Calculated properties

compound  symmetry  case  method  remark  volume [Å3/atom]  observed
Rb6TlAlO6  Cm  -  SevenNet-l3i5 (machine-learned potential)  -  22.2  -
Fe2AlO4 spinel  Fd-3m  -1.5% biaxial strain in the (111) plane  DFT-PBEsol  -  9.9  -
InGaGe  P63/mmc  -  DFT-PBEsol  -  22.3  -
Fe1 Mn1 Ni3 Pd3  P-4m2  +1% (001) biaxial strain  DFT-PBEsol  -  12.6  -
HfTiSi4  Amm2  -  DFT-PBE  -  15.4  -
CaCl2 (calcium chloride)  Fm-3m  -  PET-MAD-S 1.6 (machine-learned potential)  -  25.1  CaCl2 (Pnnm): volume = 28.09 Å³/atom (diffraction)
Fe1 La2 Na1 O6  R-3  -  DFT (LDA)  -  11.7  -
B2 TiAu  Pm-3m  -  TPSS  -  17.2  volume = 17.23 Å³/atom (diffraction)
GaAlPBi  Pmm2  -  DFT-PBE  -  26.5  -
Mg2 O5 Zn3  R-3m  -  PET-OMAD-S (machine-learned potential)  -  9.6  -
Al4 Ga1 Gd1  P6322  -  PBE+U  -  19.0  -
Mg3NH3  Pm-3m  -  DFT-PBEsol  -  10.5  -
RuCoNiSi6  P3m1  +1.5% biaxial strain in the (0001) plane  DFT (LDA)  -  13.4  -
MoP (molybdenum phosphide)  P63/mmc  +3% strain applied along the [1-100] axis  DFT-PBEsol  -  14.4  unstrained MoP (P-6m2): volume = 14.35 Å³/atom (diffraction)
B20 PtAl  -  -  EAM (force field)  -  15.3  -
La3 O6 Y1  R-3  -1% (0001) biaxial strain  DFT-PBE  -  17.5  -
B1 In1 P2  R3m  -3.6% (0001) biaxial strain  PET-OMAD-S (machine-learned potential)  -  16.9  -
Mn1 Ru1 V2  P4/mmm  -  SevenNet-l3i5 (machine-learned potential)  -  12.9  -
O6 Sr2 Ti1 Zr1  P4/mmm  -  DFT-PBEsol  -  13.0  -
D022 tantalum trialuminide  -  -1% strain applied along the [001] axis  DFT-PBE  -  15.9  unstrained TaAl3 (I4/mmm): volume = 15.75 Å³/atom (293 K, diffraction)
Mg2 S6 Ti1 Zr1  R3  -  PET-OMAD-S (machine-learned potential)  -  19.7  -
TaNiAl2  I4/mmm  -  DFT-r2SCAN  -  14.5  -
Al1 Ga2 Lu1 O6  Cm  -  SevenNet-l3i5+D3(BJ) (machine-learned potential)  doubtful: it relaxed to a cell whose proportions differ from the given one's by over 8%  11.7  -
Al1 Ga1 In1 Sb3  P3m1  -  DFT-PBE  -  32.6  -
cubic cesium tin bromide  -  -1% (110) biaxial strain  DFT-r2SCAN  -  39.4  -
Co1 Fe1  Amm2  +1.2% (100) biaxial strain  EAM (force field)  -  11.5  unstrained Co1 Fe1 (Pm-3m): volume = 11.66 Å³/atom (diffraction)
α-quartz germania  P3221  -  DFT (LDA)  -  12.8  volume = 13.53 Å³/atom (diffraction)
Mo1 Nb3 O6  R3  +1% (0001) biaxial strain  DFT-PBEsol  -  11.2  -
B20 NiSi  P213  -  DFT (LDA)  -  10.9  NiSi (Pnma): volume = 12.09 Å³/atom (diffraction)
ilmenite lithium niobate  -  -  MACE-MPA-0 (machine-learned potential)  -  11.7  volume = 11.26 Å³/atom (diffraction)
α-gallium  -  -3.6% (001) biaxial strain  DFT-PBEsol  -  18.6  unstrained Ga (Cmce): volume = 19.59 Å³/atom (diffraction)
Mg2CaSn2S5  I4/mmm  -  DFT-PBE  -  22.1  -